- Al2PAs (No. 160), -1% uniaxial deformation along [1-100]: GW (G₀W₀@PBE) calculated minimum direct energy gap 2.921 eV
- HfTiO4 (hafnium titanate) (No. 65): GW (G₀W₀@PBE) calculated minimum direct energy gap 3.876 eV
- B20 RuGe, at 6 GPa: GLLB-SC calculated minimum direct energy gap 0.319 eV [measured: RuGe (B20 cubic, P213) at ambient pressure: band gap 0.15 eV (ceramic, electrical resistivity)]
- Li2TaNbO6 (No. 107), (001)-plane biaxial strain: -0.75%: MS2 calculated minimum direct energy gap 2.209 eV
- MgZn2O3 (P3m1), P3m1 order with 33% unlike pairs: HSE06@PBE calculated minimum direct energy gap 3.088 eV [measured: MgZn2O3 (alloy, P63mc): band gap 3.99 eV (film, optical transmission)]
- GeSi5N8 (No. 166), (0001)-plane biaxial strain: -1%: HSE06@PBE calculated minimum direct energy gap 3.873 eV
- Ruddlesden-Popper strontium orthotitanate (No. 139), -1% uniaxial deformation along [100]: DFT-r2SCAN calculated minimum direct energy gap 2.628 eV
- CdI2-type hafnium disulfide, +1% uniaxial deformation along [11-20]: GW (G₀W₀@PBE) calculated minimum direct energy gap 2.844 eV
- α-beryllium iodide (No. 72): PBE0@PBE calculated minimum direct energy gap 5.759 eV
- AlCl3 (aluminum chloride) (No. 12): r2SCAN+rVV10 calculated minimum direct energy gap 5.851 eV
- Mo4SSeTe6 (No. 6), -0.75% uniaxial deformation along [010]: HSE06@PBE calculated minimum direct energy gap 1.254 eV
- Ag2BiO3 (No. 7): HSE03 calculated minimum direct energy gap 1.438 eV [measured: Ag2BiO3 (orthorhombic Pnn2): band gap 1.25 eV (ceramic, spectroscopic ellipsometry)]